SevenNet-l3i5 (machine-learned potential) gives CsKHCl in P4mm a lowest zone-center optical phonon frequency (negative if imaginary) of 47.29 cm-1.

PBE predicts that hexagonal close-packed Zr (+3% (101̄0) biaxial strain) (remark: without LO-TO splitting) has a top zone-centre optical mode of 124 cm-1.

rev-vdW-DF2 predicts that orthorhombic Pb₂ZrTiO₆ in No. 25 (-0.75% (001) biaxial strain) (remark: doubtful) has a CBM effective mass of 1.07 m_0.

HSE06@PBE predicts that SnGeSiS6 in Cc (-3% biaxial strain in the (001) plane, other dimensions held) has a calculated band gap of 2.76 eV.

r²SCAN+D3(BJ) gives rhombohedral CdSnO₃ in No. 155 a CBM effective mass of 0.19 m_0.

PW91 gives BaSb2O6 in P-31m (+1.2% biaxial strain in the (0001) plane) a mean atomic volume of 16.9 Å³/atom. Experimentally, unstrained BaSb2O6 (P-31m) has a volume of 15.59 Å³/atom (294 K, diffraction).

PBE gives tetragonal Pb₂TiSnO₆ in No. 107 (+0.5% (001) biaxial strain) a CBM effective mass of 0.73 m_0.

PET-MAD-S 1.6 (machine-learned potential) predicts that AgGaSeTe in P3m1 has a polycrystalline shear modulus in the Voigt-Reuss-Hill approximation of 11.15 GPa, a VRH Young's modulus of 30.90 GPa, a second-order elastic constant C11 of 63.57 GPa, a second-order elastic constant C12 of 39.58 GPa, a second-order elastic constant C13 of 29.10 GPa and a second-order elastic constant C33 of 83.58 GPa.